DFT results

crystal & symmetry & case & method & V/N [Å³ per atom] & lab value \\
\hline
hexagonal AsLi$_3$ & P6$_3$/mmc & - & PET-OMat-S (machine-learned potential) & 16 & volume 16.27 Å³/atom (diffraction) \\
cubic FLi & Fm$\bar{3}$m & at 12 GPa & PBEsol & 7 & FLi (Fm-3m) at ambient pressure: volume 8.17 Å³/atom (diffraction) \\
tetragonal BCa$_3$N$_3$ & P4/mmm & - & PBEsol & 14 & volume 14.78 Å³/atom (diffraction) \\
cubic C & Fd$\bar{3}$m & at 15 GPa & PBEsol & 5 & C (Fd-3m) at ambient pressure: volume 5.67 Å³/atom (293 K, diffraction) \\
LaCd2Ge2 & P-3m1 & - & PBEsol & 24 & - \\
rock-salt CTi & Fm$\bar{3}$m & at 9 GPa & AM05 & 10 & CTi (Fm-3m) at ambient pressure: volume 10.13 Å³/atom (diffraction) \\
trigonal NNbZr & P3m1 & - & MACE-MPA-0 (machine-learned potential) & 15 & - \\
hcp Hf & P63/mmc & +2% biaxial strain in the (0001) plane & r2SCAN & 23 & unstrained Hf (P63/mmc): volume 22.38 Å³/atom (diffraction) \\